NbInPb2O6 (space group No. 225) / r²SCAN / mean atomic volume 13.8 Å^3/atom
PdTeI2 (space group P21/m) / r²SCAN+D3(BJ) / formation enthalpy -0.45 eV/atom
CrLaH6 (space group No. 166) / r²SCAN+rVV10 (remark: not the ground state) / hole eff. mass (directional harmonic avg.) 0.370 m₀ / maximum spin magnetic moment on a single atom 2.146 μB
C3H12GaN (space group No. 160), at 4 gigapascals / BEEF-vdW / mean atomic volume 8.1 Å^3/atom [measured: C3H12GaN (R3m) at ambient pressure: volume = 9.78 Å³/atom (150 K, diffraction)]
Y4Au3Sb (space group I4/mmm) / BEEF-vdW / calculated electronic band gap 0.00 eV
Rh7Co (space group Fm-3m) / HSE06 (remark: not the ground state) / mean atomic volume 13.5 Å^3/atom
AgLiSc2Te4 (space group No. 46) / PBEsol / me* 0.61 m₀
Cu3AsS2Se2 (space group No. 42), (100)-plane biaxial strain: +2.4% / r²SCAN / maximum first-shell bond length around selenium 2.452 angstrom / strain component in the direction normal to (100) -1.859 %
Cu3CaO4 (space group No. 65), -0.5% axial strain in the [010] direction / WC / net magnetization 0.00 μB/atom
La6As3PSe2 (space group No. 12) / MACE-MPA-0 (machine-learned potential) / formation enthalpy -1.78 eV/atom
Y4Co2Sn5 (space group C2/m), +0.5% biaxial strain in the (010) plane / SevenNet-0 (machine-learned potential) / energy difference ΔE with respect to the unstrained lattice 0.288 meV/atom / average in-plane stress (σxx + σyy)/2 (tensile > 0) 0.390 GPa
MoVTa3C5 (space group No. 8) / PET-OMat-S (machine-learned potential) / Voigt–Reuss–Hill shear modulus 176.8 GPa / E_Hill 445.1 GPa / Poisson's ratio νH in the Hill approximation 0.259 / longitudinal wave velocity of the polycrystalline aggregate 6.838 km s⁻¹ / polycrystalline shear wave velocity 3.900 km s⁻¹ / Debye characteristic temperature from elastic data 585.4 K
CoFe4Mn4 (space group No. 139) / MACE-MPA-0 (machine-learned potential) / mean atomic volume 11.6 Å^3/atom
Al5GaCo6 (space group No. 65), (001)-plane biaxial strain: -0.5% / HISS / density of states within about 0.4 eV of the Fermi energy 0.234 states/eV per atom
RuLuBa2O6 (space group No. 225), P-1 before relaxation / PBEsol (remark: not the ground state) / mean atomic volume 13.9 Å^3/atom [measured: volume = 14.15 Å³/atom (diffraction)]
Ga4Rh2Zr3 (space group No. 174) / HSE06 / calculated electronic band gap 0.00 eV
Na4CdAs2 (space group R-3m) / PBEsol+D3(BJ) / calculated Eg^dir 0.526 eV
Zn2WZr5 (space group No. 139), (110)-plane biaxial strain: -3% / r²SCAN+SOC / mean atomic volume 19.4 Å^3/atom
HgCd3Te4 (space group No. 221) / LDA / density of states within about 0.2 eV of the Fermi energy 0.461 states/eV per atom
IrMnO4 (space group No. 10), (100)-plane biaxial strain: -2% / r²SCAN (remark: doubtful) / net magnetization 0.34 μB/atom
Zn3CdS3Te (space group No. 160) / HSEsol / calculated electronic band gap 1.89 eV
AuSrAs (space group No. 187), (0001)-plane biaxial strain: +0.8% / PBEsol / mean atomic volume 24.4 Å^3/atom
Ni3Sr4P (space group No. 25) / PET-OMat-S (machine-learned potential) / bulk modulus B0 32 GPa
HCoOCl (space group No. 186), FM configuration / B3LYP / maximum spin magnetic moment on a single atom 2.661 μB
Zr3Ni4Ge4 (space group Immm), -2.4% biaxial strain in the (001) plane / SevenNet-l3i5 (machine-learned potential) / mean atomic volume 14.8 Å^3/atom
TiMo7 (space group Cmmm) / EAM (force field) / frequency of the lowest Γ-point optical mode (negative values denote imaginary frequencies) 53.24 cm^-1
Sn2NiBa (space group No. 63) / SevenNet-l3i5 (machine-learned potential) (remark: without LO-TO splitting) / highest-frequency Γ mode without LO–TO splitting 166 cm^-1
Br (space group No. 139) / GW (G₀W₀@PBE) / calculated electronic band gap 0.00 eV
AuMo4GeC2 (space group No. 187) / WC / density of states within about 0.2 eV of the Fermi energy 0.574 states/eV per atom
GaRuH6 (space group No. 148) / HSE06 (remark: doubtful: it relaxed to a cell whose proportions differ from the given one's by over 8%) / calculated electronic band gap 0.96 eV
Cd5OTe4 (space group No. 119), -2.4% axial strain in the [001] direction / GW (G₀W₀@r²SCAN) / calculated Eg^dir 1.353 eV
Ni5CoSi3 (space group No. 119), lattice parameters set to CoPt5Si3 values / HSE12s / calculated electronic band gap 0.00 eV